DFT results

Nb-Os-Al compound Nb6OsAl [#200]
functional: r2SCAN
volume per atom: 17 Å^3/atom

Li5Cu4P6 [Immm]
functional: r2SCAN
volume per atom: 14 Å^3/atom

Bi2MnTe4 [R-3m]
functional: optB88-vdW
volume per atom: 32 Å^3/atom
expt.: volume 31.69 Å³/atom (diffraction)

Br2 Ca3 Ge1 [#12]
functional: HSE06
volume per atom: 30 Å^3/atom

K2 O4 Si1 Zn1 [#29]
functional: r2SCAN
volume per atom: 14 Å^3/atom

Ca8N [Fm-3m]
functional: r2SCAN
volume per atom: 36 Å^3/atom

Cd2Sn2As3P [C2]
functional: r2SCAN
volume per atom: 28 Å^3/atom

Ba7Bi4O [C2/m]
functional: r²SCAN+rVV10
volume per atom: 44 Å^3/atom

Mg5Te4S [I-4m2]
functional: r²SCAN+rVV10
volume per atom: 31 Å^3/atom

Al1 C1 N1 Si1 [#156], nonmagnetic calculation
functional: HSE06
volume per atom: 10 Å^3/atom

potassium sodium aluminum phosphide K2NaAlP2 [#72]
functional: r²SCAN+rVV10
volume per atom: 25 Å^3/atom

rock-salt InN [Fm-3m]
functional: r2SCAN
volume per atom: 13 Å^3/atom
expt.: InN (P63mc): volume 15.39 Å³/atom (diffraction)